Formula	Space group	Case	Method	Result	measured
orthorhombic Rb2B4O7	Fdd2	-	r²SCAN+rVV10	density 3.23 g/cm³; energy above competing phases 60 meV/atom; cohesive energy 6.14 eV/atom	-
Ge4As3P5	Cm	-	r²SCAN+rVV10	volume 23.5 Å³/atom	-
orthorhombic NaAlSe2	Fdd2	-	r²SCAN+rVV10	calculated band gap 3.28 eV	-
orthorhombic BaAl4Te7	Pmn21	-	r2SCAN meta-GGA	magnetic moment 0.00 μB/atom	-
tetragonal NaBe4AlP4	I-4m2	-	r²SCAN+rVV10	lowest optical vibration 68 cm⁻¹; highest vibration at Γ, with the longitudinal shift 629 cm⁻¹; frequency of Na in step with its own copies 104 cm⁻¹	-
L-SbOF	-	-	r2SCAN meta-GGA	formation energy -1.91 eV/atom	-
Ba2ZnAs2	Ibam	-	r²SCAN+rVV10	lowest optical vibration at Γ 67 cm⁻¹; highest vibration at Γ, with the longitudinal shift 200 cm⁻¹	-
orthorhombic BaAuGe	Imm2	-	r2SCAN meta-GGA	magnetic moment 0.00 μB/atom	-
β-GaSe	P63/mmc	-	rev-vdW-DF2	density 4.91 g/cm³; energy above competing phases -67 meV/atom	density = 5.03 g/cm³ (hexagonal)
RbLaMo2O8	P4/nnc	-	r2SCAN meta-GGA	volume 16.4 Å³/atom	-
orthorhombic Ba3Ag2Te6	Imm2	-	r²SCAN+rVV10	calculated band gap 0.67 eV	-
Po2TeO6	P-3m1	-	r2SCAN meta-GGA	magnetic moment 0.00 μB/atom	-
orthorhombic CsPdTlAs2	Cmcm	-	HSE06 hybrid DFT	calculated least direct gap 1.03 eV	-
monoclinic Cd3UO6	P21/c	-	r2SCAN meta-GGA	electronic permittivity 4.92; lowest optical vibration at Γ 25 cm⁻¹; highest vibration at Γ, with the longitudinal shift 701 cm⁻¹; mean frequency of the polar vibrations 31 cm⁻¹	-
tetragonal LiBa2LaPb2	P-4m2	-	DFT (PBE)	volume 38.1 Å³/atom	-
rhombohedral ordered Na1.75Li0.25O	R3m	-	r2SCAN meta-GGA	density 2.41 g/cm³; energy above competing phases 34 meV/atom	-
triclinic NaTe2O6	P1	-	r2SCAN meta-GGA	formation energy -1.20 eV/atom	-
orthorhombic LiPO3	Ama2	-	r²SCAN, of the electrons alone, at long wavelengths	birefringence 0.040; refractive index 1.449	-
rhombohedral BiBr3	R-3	-	r²SCAN+D4	volume 36.0 Å³/atom	BiBr3 (C2/m): volume = 36.37 Å³/atom (diffraction)
hexagonal PbF2	P-62m	-	HSE06 hybrid DFT	calculated band gap 4.43 eV	PbF2 (phase not stated): band gap = 5.8 eV (300 K)
rhombohedral Sr3Hg6Cd5Te2	R-3m	-	r²SCAN+rVV10	density 8.70 g/cm³; energy above competing phases 33 meV/atom; cohesive energy 1.98 eV/atom; states at Fermi level 0.28 per eV per atom	-
monoclinic NiAsP7	C2/m	-	HSE06 hybrid DFT	calculated band gap 0.64 eV	-
rhombohedral Rb2Ca(TeO3)2	R-3m	-	r2SCAN meta-GGA	volume 19.4 Å³/atom	-
KNbS2	P63/mmc	carriers: electrons	HSE06 with spin-orbit coupling where it matters	electron effective mass 0.64 m_e	-
hexagonal NaSrP	P-62m	-	r2SCAN meta-GGA	volume 25.4 Å³/atom	-
LaNiPdAl5	Imm2	-	DFT (PBEsol)	magnetic moment 0.00 μB/atom	-
tetragonal PbThSe	P4/nmm	-	isotropic Eliashberg theory in r²SCAN	superconducting temperature by isotropic Eliashberg theory in r2SCAN 0.0 K	-
Ba3ONBr	P3m1	-	r²SCAN+rVV10	density 5.50 g/cm³; energy above competing phases 29 meV/atom; cohesive energy 4.54 eV/atom	-
trigonal CdIBr	P3m1	-	rev-vdW-DF2	density 5.44 g/cm³; energy above competing phases 13 meV/atom	-
InTaSe2	P-6m2	-	r2SCAN meta-GGA	magnetic moment 0.00 μB/atom	-
hexagonal CsKPt	P63/mmc	-	r²SCAN+rVV10	volume 32.3 Å³/atom	-
tetragonal RbCu2Te2	I4/mmm	-	DFT (PBEsol)	magnetic moment 0.00 μB/atom	-